DFT results

RhCo (R-3m) (+1% uniaxial strain along [1-100]) was studied in PBEsol, where its average DOS within approximately ±0.2 eV of the Fermi level equals 1.533 states/eV per atom, its mean carrier speed at the Fermi energy equals 3.584 10⁵ m/s, its degree of spin polarisation around EF equals -17.29 %, its highest spin moment of any atom equals 1.729 μB, its E_strained − E_unstrained equals 1.242 meV per atom and its σ_uniaxial (tensile > 0) equals 3.460 GPa.
Pb2AsTaO6 (Pmm2) was studied in PBEsol, where its ΔHf equals -1.7 eV/atom.
ordered Al2Sn0.5Si0.5O5 (Amm2) was studied in r2SCAN, where its ΔHf equals -2.9 eV/atom.
HoFeGa (Pnma) was studied in PBE, where its a-axis length equals 7.102 Å, its lattice parameter b equals 4.318 Å and its cell length c equals 7.204 Å.
In5PS4Cl2 (Amm2) was studied in RPBE (remark: doubtful), where its electron band mass equals 0.42 m_e.
C15 ZrZn2 (Fd-3m) was studied in r²SCAN+SOC, where its atomic volume equals 16 A^3/atom. In the lab, it shows a volume of 16.86 Å³/atom (diffraction).
TaPb2LaO6 (Pmm2) was studied in r2SCAN, where its atomic volume equals 17 A^3/atom.
ScPt (Pm-3m) (on the lattice of ScAg) was studied in PBEsol, where its calculated energy gap equals 0.0 eV. In experiments on unstrained ScPt (CsCl type, Pm-3m), the band gap is 0 eV (a metal, no gap).